Calculated properties

Formula & Space group & Case & Theory & Volume [Å³ per atom] & experiment \\
\hline
La2Au4AgPb & R-3m & biaxial ε_∥ = -3%, (10-10) plane & PBE & 23.8 & - \\
HfCoSi2 & Pmmm & - & PBE & 14.1 & - \\
LiF & Fm-3m & at 2.5 GPa & PET-OMat-S (machine-learned potential) & 8.0 & LiF (Fm-3m) at ambient pressure: volume 8.17 Å³/atom (diffraction) \\
NaMgAs & P4/nmm & -0.5% [100] uniaxial strain & PBEsol & 22.6 & unstrained NaMgAs (P4/nmm): volume 23.18 Å³/atom (diffraction) \\
NaGeI3 & R3m & - & LDA & 38.6 & - \\
NbO2 (niobium dioxide) & I41/amd & +1% [110] uniaxial strain & r2SCAN & 11.8 & unstrained NbO2 (I41/a): volume 11.72 Å³/atom (diffraction) \\
Ga2NP & P3m1 & - & PET-OMAD-S (machine-learned potential) & 15.5 & - \\
MnP-type nickel monosilicide & - & under 10 GPa & PBEsol & 11.2 & NiSi (Pnma) at ambient pressure: volume 12.09 Å³/atom (diffraction) \\
Co2Ni2SiGe3 & Pm & +1.6% biaxial strain in the (001) plane & SevenNet-l3i5 (machine-learned potential) & 13.1 & - \\
Ti3MoSi4 & Pm & +1% uniaxial strain along [010] & PET-MAD-S 1.6 (machine-learned potential) & 14.5 & - \\
ZrNbN2 & P4/mmm & -1% uniaxial strain along [110] & PET-OMat-S (machine-learned potential) & 11.5 & - \\
MgSiO3 & Cm & - & PBEsol & 9.9 & MgSiO3 (Pbca): volume 10.39 Å³/atom (diffraction) \\